r²SCAN run on Mg2Cu3Al [R-3m] finished: calculated band gap Eg = 0.0 eV
HSE run on BaMgZr2S6 [P-31m, No. 162] finished: calculated band gap Eg = 2.4 eV
r²SCAN run on CaSc2F8 [C2/m, No. 12] finished: calculated band gap Eg = 6.3 eV
r²SCAN+rVV10 run on Rb2SnOSe2 [C2/m, No. 12] finished: calculated band gap Eg = 2.1 eV
rev-vdW-DF2 run on MgIn2Te4 [I-42m, No. 121] finished: calculated band gap Eg = 0.6 eV
r²SCAN run on Ag3O [P-31m, No. 162] finished: calculated band gap Eg = 0.0 eV
DD-r²SCANH with spin-orbit coupling run on AgBS2 [I-42d, No. 122] finished: calculated band gap Eg = 3.2 eV
HSE run on Cs3LaF6 [P21/c] finished: calculated band gap Eg = 7.9 eV
r²SCAN+rVV10 run on ZrTi2Cl6 [P-31m, No. 162] finished: calculated band gap Eg = 0.6 eV
HSE run on Al2SeS2 [C2/m, No. 12] finished: calculated band gap Eg = 1.6 eV
r²SCAN+rVV10 run on Cs2LiLaBr6 [R-3m] finished: calculated band gap Eg = 4.4 eV
r²SCAN+rVV10 run on VReCl6 [P31m, No. 157] finished: calculated band gap Eg = 1.1 eV
r²SCAN+U+rVV10 run on K2NiCoCl6 [P4/mmm] finished: calculated band gap Eg = 2.7 eV
GW (G0W0 from r²SCAN) run on LiTcO4 [Cmcm, No. 63] finished: calculated band gap Eg = 5.8 eV
HSE run on LiGaSi2O6 [C2/c, No. 15] finished: calculated band gap Eg = 6.5 eV
GGA-PBE run on Ho2Nb2Ru7Ge6 [Fmmm, No. 69], spin-paired calculation (remark: 4f levels left out) finished: calculated band gap Eg = 0.0 eV
optB86b-vdW run on α-PtO2 [P63mc, No. 186] finished: calculated band gap Eg = 1.3 eV [experimental value: PtO2 (P-3m1): band gap 1.3 eV (film, optical)]
HSE run on AuInP2 [C2221] finished: calculated band gap Eg = 2.2 eV
r²SCAN run on Ba2AsF [Pmmn, No. 59] finished: calculated band gap Eg = 0.8 eV
DD-r²SCANH with spin-orbit coupling run on LaTaO4 [Cmc21] finished: calculated band gap Eg = 5.8 eV
HSE run on NaGeCl3 [Pnma, No. 62] finished: calculated band gap Eg = 4.7 eV
GGA-PBE run on NbGa5 [P4/mmm, No. 123] finished: calculated band gap Eg = 0.0 eV
HSE run on CsLiCd3S4 [R3m, No. 160] finished: calculated band gap Eg = 2.4 eV
r²SCAN run on BaHgPb [P63/mmc, No. 194] finished: calculated band gap Eg = 0.0 eV